Simulation summary

Crystal, Symmetry, lab value, Functional, Remark, Atomic volume [Å³ per atom]
LiAl(PO4)(OH), P-1, volume = 8.90 Å³/atom (diffraction), r2SCAN0, -, 8.8
Co3 Nb1, P6₃mc, -, PBE+D3, -, 12.0
Ag2 Cs2 S4 Ti1, P4₂/mcm, "volume = 27.35 Å³/atom (153 K, diffraction)", rVV10, -, 28.0
hexagonal Na3Sb, P63/mmc, volume = 29.48 Å³/atom (diffraction), hybrid DFT (HSE06), -, 29.1
o-TbMnO₃, -, volume = 11.43 Å³/atom (diffraction), r2SCANh, -, 11.3
In1 Na1 Se2, R-3m, volume = 23.79 Å³/atom (diffraction), DFT (PBE), -, 24.9
Ba1 O6 Sr1 Ti2, Fm-3m, -, vdW-DF-cx, -, 12.2
Co2FeGa, Fm-3m, volume = 11.80 Å³/atom (diffraction), B3LYP, -, 11.9
Hf₂InC MAX phase, -, -, rVV10, -, 18.1
cubic BaZrO3, Pm-3m, volume = 14.73 Å³/atom (diffraction), B3LYP, -, 15.2
Te2 W1, Pmn2₁, -, BLYP, it relaxed far from the starting structure, 56.1
rock salt RbF, Fm-3m, volume = 22.43 Å³/atom (diffraction), DFT (r2SCAN), -, 22.7
La10OSe14, I41/acd, "volume = 26.70 Å³/atom (293 K, diffraction)", DFT (PBE), -, 27.1
Rh1 Si1, P2₁/c, volume = 13.04 Å³/atom (diffraction), rev-vdW-DF2, -, 13.3
hambergite (Be₂(BO₃)(OH)), -, volume = 8.26 Å³/atom (diffraction), r2SCAN+D3, -, 8.1
rock salt ThC, Fm-3m, -, "MACE-MPA-0 (a learned potential that was trained on PBE), at its own relaxed structure and not DFT's", -, 19.1
Fe3Al2Si3O12, Ia-3d, volume = 9.51 Å³/atom (diffraction), revPBE+D3, D3 may have made this false, 9.6
N4 Th3, R-3m, volume = 16.94 Å³/atom (diffraction), DFT (LDA), -, 16.2
MgO, Fm-3m, "volume = 9.31 Å³/atom (296 K, diffraction)", "PET-MAD (a learned potential that was trained on r2SCAN), at its own relaxed structure and not DFT's", -, 9.3
orthorhombic LaScO3, Pnma, volume = 13.31 Å³/atom (diffraction), DFT (r2SCAN), -, 13.3
YNi2B2C, I4/mmm, -, "r2SCAN, at 300 K with vibrations", -, 10.9
gamma-Ge₃N₄, Fd-3m, -, DFT (PBE), -, 10.3
inverse spinel NiFe₂O₄, Imma, -, r2SCAN+D3, D3 may have made this false, 10.2
wurtzite CdSe, P63mc, volume = 28.05 Å³/atom (diffraction), AM05, -, 28.4
antifluorite Mg₂Ge, Fm-3m, -, optB86b-vdW, -, 21.6
beta-MnS, -, volume = 21.95 Å³/atom (diffraction), revPBE, -, 21.4
Br2 Mg1, P-3m1, -, optB86b-vdW, -, 26.7
Pt2Si, I4/mmm, volume = 15.49 Å³/atom (diffraction), r2SCAN+rVV10, -, 15.3
orthorhombic BaI2, Pnma, volume = 42.18 Å³/atom (diffraction), DFT (PBE), -, 44.0
half-Heusler HoNiSb, -, volume = 20.74 Å³/atom (diffraction), LAK, -, 21.6
zircon-type YbVO₄, -, volume = 12.87 Å³/atom (diffraction), LAK, -, 13.1
Fe1 Ti1, Pm-3m, volume = 13.18 Å³/atom (diffraction), OFR2, -, 12.5